CaRhAl₄Si₂ (P4/mmm) by HSE12s -> calculated band-gap energy 0.00 eV
K₂GeClBr₃ (Immm) by HSE06 -> min. optical phonon freq. at Γ (imag. as negative) -117.9 cm⁻¹
Au₆Ag (P4/mmm) by EAM (force field) -> Voigt–Reuss–Hill shear modulus 29.24 GPa, Young's modulus (Voigt–Reuss–Hill average) 82.34 GPa, C11 171.1 GPa, C12 145.5 GPa, C13 135.5 GPa, C33 169.1 GPa
TaSi (I4₁md), constrained to the TaAs lattice by r²SCAN (remark: without LO-TO splitting) -> highest phonon wavenumber at q = 0 (without LO–TO splitting) 368 cm⁻¹
Li₇O₂Cl₃ (I4/mmm) by r²SCAN (remark: without LO-TO splitting) -> highest phonon wavenumber at q = 0 (without LO–TO splitting) 610 cm⁻¹
Ni₄Au (C2/m), constrained to the Pt₄Au lattice by r²SCAN -> average nearest-neighbor distance 2.559 Å, average distance from the Ni site to its 12 nearest neighbors 2.756 Å
Ca3AlN3 (P4/mmm) by LDA -> electronic DOS in a window of about ±0.2 eV centered on the Fermi energy 0.247 states/eV per atom
Al4P3As (Pmm2) by GGA-PBEsol -> formation energy -0.54 eV/atom
ScVO₄ (P2/c), -0.8% [010] uniaxial strain by r2SCANh -> calculated minimum direct band gap 3.244 eV; vs experiment: unstrained ScVO4 (I41/amd): optical gap = 3.49 eV (77 K, lowest band of the luminescence excitation spectrum)
Ca₄TeSI₂ (P2/m) by optB88-vdW -> formation energy -1.69 eV/atom
MgLaZnIn (F4̄3m) by r2SCAN+SOC -> cell volume per atom 24.5 Å^3/atom
CoB (Pnma), (001) in-plane biaxial strain of +1.6%, no out-of-plane cell relaxation by r²SCAN -> average nearest-neighbor distance 1.965 Å, shortest B nearest-neighbour distance 1.853 Å, maximum distance from B to its first-shell neighbors 2.160 Å
YInSe₂ (R3̄m) by GGA-PBEsol (remark: without LO-TO splitting) -> highest phonon wavenumber at q = 0 (without LO–TO splitting) 202 cm⁻¹
TaVCo₆ (Cmmm) by GGA-PBEsol (remark: without LO-TO splitting) -> highest phonon wavenumber at q = 0 (without LO–TO splitting) 274 cm⁻¹
Ca₃Al₄Zn₂ (P6̄2m) by GGA-PBEsol -> cell volume per atom 21.1 Å^3/atom
Rb3KH4 (Cmmm) by r2SCAN+D3(BJ) (remark: doubtful) -> electron band mass 0.50 m_e